[DD-RSH-CAM] CaAl₂O₄ in #11, P substituting for Al (site 1 of 2), 1/8 substitution: calculated widest DOS gap near the Fermi level EF = 5.962 eV, calculated HOMO-LUMO gap = 5.962 eV
[PET-OMat-S (machine-learned potential)] Y₃ScAg₂ in #123, (101) face, 10.2 Å slab: surface energy γ = 0.97 J/m²
[optB88-vdW] Hf3Co4Ge4 in C2/m: density of states N(E) averaged over approximately EF ± 0.4 eV = 0.684 states/eV per atom
[MEAM (force field)] MnFeCo₄Ni₈ in #8: average volume per atom = 11.1 Å^3/atom
[SOGGA] RhAs, (100) film, about 11 Å thick, with Sb for the outermost As: work function Φ = 4.47 eV
[MVS] ScZr8 in I4/mmm: calculated E_gap = 0.00 eV
[optPBE-vdW] Y₂Pt₃PdGe₄ in #21, Ag substituting for Pt (4-fold site), 1/9 substitution (remark: doubtful: it includes the strain energy of another functional's geometry): energy of substitution = 1.27 eV
[PBEsol] Ba₄In₂O in #141: density of states N(E) averaged over approximately EF ± 0.4 eV = 0.386 states/eV per atom
[r2SCAN] CaPtP in #26, neutral Pt vacancy (site 1 of 2), 24-atom supercell, referenced to the pure elements: E_form = 2.51 eV
[r²SCAN+rVV10] ZrSc₂Ir₆Co₃ in #12: net spin moment = 0.58 μ_B/atom
[HSE06] W₂MoVO₈ in #35, (010) face, 6.8 Å slab (remark: doubtful: it includes the strain energy of another functional's geometry): surface energy γ = 0.72 J/m²
[HSE06] YScAl₂N₄ in #12, neutral Y on the Sc site, 32-atom supercell, referenced to the pure elements (remark: doubtful: it includes the strain energy of another functional's geometry): E_form = 1.19 eV
[PBEsol] Sr2Au7Zn in P-4m2, neutral Sr vacancy, 30-atom cell: density of states N(E) averaged over approximately EF ± 0.4 eV = 0.354 states/eV per atom
[HSE06] β-BeO, P substituting for O, 1/16 substitution: unit-cell edge length a = 4.692 Å, c-axis lattice parameter = 2.747 Å, ⟨d⟩ from the doped site to its 4 NNs = 2.001 Å, volumetric strain based on volume per atom = 6.761 %
[PBEsol] ordered PbCdS₁.₅Te₀.₅ in #8, (010) face, 4.1 Å slab: CBM depth below vacuum = 3.03 eV
[MACE-MPA-0 (machine-learned potential)] Sr₄SbP₂ in #122, neutral P vacancy, 28-atom supercell, referenced to the pure elements: E_form = 0.74 eV
[MS0] NbFeB₄ in #191, neutral Nb vacancy, periodic cell with 24 atoms: density of states N(E) averaged over approximately EF ± 0.4 eV = 0.382 states/eV per atom
[LDA] BaPdZn₂ in #63, (001) face, 7.6 Å slab: density of states N(E) averaged over approximately EF ± 0.2 eV = 0.432 states/eV per atom
[HSE06] Ti₂Nb₂C₃ in #12, (001) face, 15.8 Å slab: calculated E_gap = 0.00 eV
[HSEsol] Ca₂Ni₃O₈ in #12, (110) face, 5.0 Å slab: calculated E_gap = 1.93 eV
[HSE06] Cu₂FeAlO₄ in #164, (101̄0) face, 4.9 Å slab: largest atomic spin magnetic moment = 4.018 μ_B
[LDA] Ni₉Ge₂As in #123, neutral Ge on the Ni site (site 4 of 4), 48-atom supercell, referenced to the pure elements (remark: doubtful: it includes the strain energy of another functional's geometry): E_form = 1.14 eV
[PBEsol] Sc₅RhAg₄ in #123, (101) face, 9.7 Å slab: surface energy γ = 1.53 J/m²
[PBEsol] Au₅Ag₄ in #139: calculated E_gap = 0.00 eV
[r2SCAN] VPtSe₄, P substituting for Se (site 3 of 4) in a sheet, with 3.12% phosphorus: net spin magnetization integrated over the cell = 7 μ_B, largest atomic spin magnetic moment = 1.292 μ_B
[mBEEF] RbVO₃ in #57: calculated minimum direct band gap = 3.369 eV; vs experiment: band gap 3.1 eV (powder, 295 K, diffuse reflectance)
[WC] ordered Hf₀.₅Zr₀.₅Ag in #99, (110) face, 7.3 Å slab: work function Φ = 3.89 eV
[MACE-MPA-0 (machine-learned potential)] Pd₅Cu₅B₂ in #216: enthalpy of formation = -0.16 eV atom⁻¹
[r2SCAN] MgHf₅Ir₆ in #71, (001) face, 19.6 Å slab: surface energy γ = 2.11 J/m²
[r2SCAN] ordered YTe₀.₅S₀.₅ in #194, (112̄0) face, 6.0 Å slab: surface energy γ = 0.94 J/m²
[r²SCAN+D3(BJ)] α-Po, (311) face, 7.0 Å slab: density of states N(E) averaged over approximately EF ± 0.2 eV = 0.641 states/eV per atom
[HSE06] Y₂NiIn, slab model of the (110) surface, ≈7-Å-thick layer with the outermost In substituted by Mg, indices in the ordered crystal's lattice basis: work function Φ = 3.37 eV